First-principles data

CrRuFeGa (F-43m)
functional: r2SCAN
mean atomic volume: 12.7 A^3/atom

Ni3AuSn2 (P3m1)
functional: PBEsol
mean atomic volume: 16.3 A^3/atom

InScPt2Ga2 (P-3m1)
functional: r2SCAN
mean atomic volume: 17.4 A^3/atom

Sb2Sc2Se3Te3 (R3m), -1.5% biaxial strain in the (0001) plane
functional: HSE06+D3
mean atomic volume: 27.1 A^3/atom

Cu3AsS4 (I-42m), -2.4% biaxial strain in the (100) plane
functional: PBEsol
mean atomic volume: 17.5 A^3/atom
experiment: unstrained Cu3AsS4 (Pmn21): volume 18.46 Å³/atom (diffraction)

defect pyrochlore NaTaO3
functional: MACE-MPA-0 (machine-learned potential)
mean atomic volume: 14.5 A^3/atom
experiment: NaTaO3 (Pnma): volume 11.74 Å³/atom (diffraction)

Mg3Pd4Pb2 (P-3m1)
functional: PBEsol
mean atomic volume: 17.7 A^3/atom

Bi5SbS4Te5 (P3m1)
functional: r²SCAN+D3(BJ)
mean atomic volume: 30.4 A^3/atom

ordered Sc0.25Al0.75N (P-43m)
functional: HSE06
mean atomic volume: 11.4 A^3/atom

PbZn2SnSe4 (Pmmm)
functional: r2SCAN
mean atomic volume: 23.8 A^3/atom

PbSi3 (P3m1)
functional: PBEsol
mean atomic volume: 24.2 A^3/atom

W5Sb4 (I4/m)
functional: PET-OMAD-S (machine-learned potential)
mean atomic volume: 20.7 A^3/atom

Ti7Co (Pm-3)
functional: PBEsol
mean atomic volume: 15.3 A^3/atom

Mn6O (P-31m), -0.75% uniaxial strain along [11-20]
functional: PBEsol
mean atomic volume: 9.8 A^3/atom

LiNbIrAl (P-42m), +1.6% biaxial strain in the (100) plane
functional: PET-MAD-S 1.6 (machine-learned potential)
mean atomic volume: 14.8 A^3/atom

ordered Ba0.5Ca0.5Ta0.5Nb0.5O3 (F-43m), +3% uniaxial strain along [001]
functional: HSE06
mean atomic volume: 13.4 A^3/atom